Simulation summary

## GaPd2S3 (Cm)
PBEsol+DMFT results
calculated band gap: 0.0 eV

## SnPt3 (Pmmn)
PBEsol results
formation energy: -0.3 eV per atom
lab value: SnPt3 (Pm-3m): formation enthalpy = -200 kJ/mol, or -0.52 eV per atom (give or take 0.022, at 298 K, by direct calorimetry)

## IrNbPb2O6 (Fm-3m)
r2SCAN results
formation energy: -1.7 eV per atom

## tetragonal perovskite MoSrO3
PBEsol results
density of states within about 0.4 eV of the Fermi level: 0.370 states/eV per atom

## C6H8Al2O4 (P-1), +2% [001] uniaxial strain
rVV10 results
lattice constant a: 4.962 Å
lattice constant b: 5.070 Å
lattice constant c: 8.409 Å
density: 1.666 g/cm³
mean distance to the nearest neighbour: 1.157 Å
shortest distance from H to its first shell of neighbours: 0.980 Å

## Ni3Pt (P63/mmc)
PBEsol results
density: 13.22 g/cm³
mean distance to the nearest neighbour: 2.502 Å
lattice constant a: 5.095 Å
lattice constant c: 4.149 Å
mean distance from the Pt site to its 12 nearest neighbours: 2.555 Å

## wurtzite InAs (P63mc), -0.8% (10-10) biaxial strain
HSE06 results
volume: 28 Å³ per atom
lab value: unstrained InAs (F-43m): volume = 27.79 Å³/atom (diffraction)

## AgIr (Pm-3m)
r2SCAN results
formation energy: 0.8 eV per atom

## AlRbSe2O8 (P-3m1), at 12 GPa
PBEsol results
volume: 13 Å³ per atom

## Ba2SnSe2S2 (P21/m)
r2SCAN50 results
calculated smallest direct gap: 5.286 eV

## HgZn5SSe5 (R3)
PET-MAD-S 1.6 (machine-learned potential) results
remark: without LO-TO splitting
highest zone-center phonon: 267 cm⁻¹

## C18H12AuS12 (P-1)
r2SCAN+D3(BJ) results
formation energy: 0.0 eV per atom

## CdAg2SiS2Se2 (C2)
PET-OMat-S (machine-learned potential) results
lowest optical phonon at the zone centre (negative if imaginary): 34.31 cm⁻¹

## Hg4Zn2S3Te3 (P3m1)
r2SCAN results
volume: 28 Å³ per atom

## SnCdAsSb (Cc), uniaxial strain ∥ [001]: +2%, transverse dimensions constant
optPBE-vdW results
energy relative to the unstrained cell: 2.533 meV/atom
uniaxial stress, positive in tension: 1.318 GPa

## ZnCu2Ti (P4/mmm)
HSE06 results
formation energy: 0.0 eV per atom

## C26H17I2NO4 (P-1)
rVV10 results
remark: without LO-TO splitting
highest zone-center phonon: 3183 cm⁻¹

## WCuRbO4 (I-4), (001) biaxial strain, ε∥ = +3%, ε⊥ = 0
DD-r2SCANH results
calculated band gap: 4.3 eV

## Re2CrMn3 (R-3m)
HSE06 results
density of states within about 0.2 eV of the Fermi level: 0.493 states/eV per atom
shear modulus (Hill average): 151.5 GPa
Young's modulus (Hill average): 399.8 GPa
elastic constant C11: 558.6 GPa
elastic constant C12: 278.8 GPa
elastic constant C13: 261.8 GPa

## PbMg2Se2Te (Immm), +2.25% uniaxial strain along [001]
LDA results
calculated smallest direct gap: 1.040 eV

## ZnBeSe2 (Cm), uniaxial strain ∥ [010]: +1.6%, transverse dimensions constant
PET-OMat-S (machine-learned potential) results
energy relative to the unstrained cell: 1.790 meV/atom
uniaxial stress, positive in tension: 1.762 GPa

## AgTa2 (Fmmm)
r2SCAN results
volume: 18 Å³ per atom

## Zn2SnCdTe4 (Aem2)
PBEsol results
volume: 33 Å³ per atom

## VMoReSe5Te (Cm)
r2SCAN+D3(BJ) results
volume: 21 Å³ per atom